Experiment gives unstrained AlN (Fm-3m) a = 4.045 Å (powder). Experiment gives unstrained AlN (P63mc) a density of 3.3 g/cm³ (ceramic, 99% purity). With PBEsol, we obtain for AlN (Fm-3m) (+1% biaxial strain in the (111) plane) a lattice constant a of 4.070 Å, a density of 4.039 g/cm³, a mean distance to the nearest neighbour of 2.035 Å, a shortest distance from Al to its first shell of neighbours of 2.035 Å, a longest distance from Al to its first shell of neighbours of 2.035 Å and a strain normal to the (111) plane of -0.159 %. With PBE, we obtain for Mg2Cd2P2BrCl (C2, no. 5) (+0.5% [010] uniaxial strain) a lattice constant a of 13.46 Å, a lattice constant b of 6.340 Å, a lattice constant c of 6.010 Å, a density of 3.236 g/cm³, a mean distance to the nearest neighbour of 2.480 Å and a shortest distance from Cl to its first shell of neighbours of 2.441 Å. With PBEsol, we obtain for Zn2SSe (P3m1, no. 156) ((0001)-plane biaxial strain: +3%) a lattice constant a of 4.002 Å, a lattice constant c of 18.73 Å, a density of 4.636 g/cm³, a mean distance to the nearest neighbour of 2.380 Å, a shortest distance from S to its first shell of neighbours of 2.325 Å and a longest distance from S to its first shell of neighbours of 2.406 Å. With PBE, we obtain for Cs2Sn2Cl3Br3 (P-4m2, no. 115) a lattice constant a of 5.780 Å, a lattice constant c of 11.53 Å, a density of 3.661 g/cm³ and a mean distance to the nearest neighbour of 3.098 Å. With PBE+D3(BJ), we obtain for WMoS2Se2 (Cm, no. 8) a lattice constant a of 12.61 Å, a lattice constant b of 3.217 Å, a lattice constant c of 5.573 Å, a density of 7.468 g/cm³, a mean distance to the nearest neighbour of 2.445 Å and a β of the conventional cell of 99.14 °. Calculations on Ca3YCrO6 (R-3c, no. 167) with PBE+U yield a lattice constant a of 9.405 Å and a lattice constant c of 11.16 Å. Calculations on TiSnS4 (Imma) (+1% uniaxial strain along [010]) with PBE yield a lattice constant a of 6.980 Å, a lattice constant b of 7.510 Å, a lattice constant c of 10.33 Å, a density of 3.616 g/cm³, a mean distance to the nearest neighbour of 2.482 Å and a shortest distance from Ti to its first shell of neighbours of 2.444 Å. With PBE, we obtain for Ag2Cu3NiSn2 (R3m, no. 160) (under 3 GPa pressure) a lattice constant a of 4.432 Å, a lattice constant c of 22.08 Å, a density of 9.317 g/cm³ and a mean distance to the nearest neighbour of 2.632 Å. Calculations on Ti3Ni3Ga2B (Amm2, no. 38) ((001)-plane biaxial strain: -1%) with PBEsol yield a lattice constant a of 2.954 Å, a lattice constant b of 11.38 Å, a lattice constant c of 6.678 Å, a density of 6.955 g/cm³, a mean distance to the nearest neighbour of 2.307 Å and a shortest distance from Ga to its first shell of neighbours of 2.416 Å. Calculations on CuGaTi2O6 (R3, no. 146) (+0.8% [1-100] uniaxial strain) with PBE yield a lattice constant a of 5.138 Å, a lattice constant c of 13.87 Å, a density of 5.137 g/cm³, a mean distance to the nearest neighbour of 1.917 Å, a shortest distance from Ga to its first shell of neighbours of 1.965 Å and a longest distance from Ga to its first shell of neighbours of 2.126 Å. Calculations on NbRu2IrO8 (Imm2) (at 10 GPa) with r2SCAN yield a lattice constant a of 6.369 Å, a lattice constant b of 6.484 Å, a lattice constant c of 6.108 Å, a density of 8.101 g/cm³ and a mean distance to the nearest neighbour of 1.944 Å. With PBE, we obtain for SrCa3Hg2Sn2 (P-4m2) (+1.5% uniaxial strain along [001]) a lattice constant a of 5.521 Å, a lattice constant c of 7.849 Å, a density of 5.876 g/cm³, a mean distance to the nearest neighbour of 3.362 Å, a shortest distance from Sn to its first shell of neighbours of 3.343 Å and a longest distance from Sn to its first shell of neighbours of 4.089 Å.